DFT results

Crystal	Space group	System	Theory	Remark	Result	observed
Sr3Fe2O4Cl2	I4/mmm	-	r2SCAN	-	density 4.66 g/cm³; energy above competing phases 76 meV/atom; cohesive energy 5.02 eV/atom	-
Cr2O3F3	R3	-	r²SCAN+U	the magnetic order is undecided	net moment 0.38 μB/atom	-
Cr3Si	Pm-3n	-	r2SCAN	-	shear modulus 160 GPa; Young's modulus 352 GPa	shear modulus = 137 GPa, Young's modulus = 351 GPa
KTiF4	P4/mmm	-	PBEsol	-	volume 16.4 Å³/atom	-
YNiRuSi2	I-4m2	-	r2SCAN	-	net moment 0.00 μB/atom	-
BaPb3F8	Pm	-	PBE0	-	theoretical least direct gap 6.62 eV; density 7.40 g/cm³; energy above competing phases 23 meV/atom	-
LaTb3O6	R3	-	r2SCAN	4f moments left out	net moment 0.00 μB/atom	-
Fr2AgAsBr6	P4mm	-	HSE06	-	theoretical least direct gap 0.71 eV	-
Th3UO8	R-3m	-	r²SCAN+U	-	theoretical least direct gap 1.38 eV	-
K2TcCl6	P2_1/c	-	r²SCAN+rVV10	-	largest altermagnetic splitting 0.03 eV; mean altermagnetic splitting 0.003 eV; lead of the best altermagnetic order over the best other 0.1 meV per magnetic atom	-
SiSBr2	P21/c	-	r²SCAN+D4	-	volume 30.3 Å³/atom	-
Na2(ClO4)F	Pnma	-	r2SCAN	-	net moment 0.00 μB/atom	-
VF3	P6/mmm	-	r2SCAN	-	energy of formation -3.26 eV/atom	VF3 (R-3c): formation enthalpy = -1297 kJ/mol, or -3.3606 eV/atom (298.15 K)
CsLi2Sn2Ge2	R-3m	-	r2SCAN	-	density 4.67 g/cm³; energy above competing phases 83 meV/atom; cohesive energy 2.81 eV/atom; states at Fermi level 0.18 per eV per atom	-
Y3AlO6	Cmc2_1	-	PBE	-	net moment 0.00 μB/atom	-
K3Fe4Cl12	P1	-	r²SCAN+U+rVV10	-	theoretical band gap 1.34 eV	-
orthorhombic LiGaS2	-	-	r2SCAN	-	density 2.91 g/cm³; energy above competing phases -103 meV/atom; cohesive energy 3.77 eV/atom	density = 2.94 g/cm³ (calculated X-ray density)
SnPS3	Pc	-	PBE	-	volume 25.4 Å³/atom	volume = 22.86 Å³/atom (diffraction)
KAs	P2_12_12_1	-	r²SCAN+rVV10	-	energy of formation -0.59 eV/atom	formation enthalpy = -102.9 kJ/mol (298 K)
PdPtBr4	P41	-	HSE06+D3	-	volume 24.9 Å³/atom	-
EuGeSi	I4_1md	-	r2SCAN	-	energy of formation -0.56 eV/atom	-
HgSi2O5	C2	-	r²SCANh	-	volume 16.7 Å³/atom	-
RbCuZnS2	Cm	spin-paired calculation	r2SCAN	-	volume 23.1 Å³/atom	-
LaVN2	P4/mmm	-	PBE	-	net moment 0.00 μB/atom	-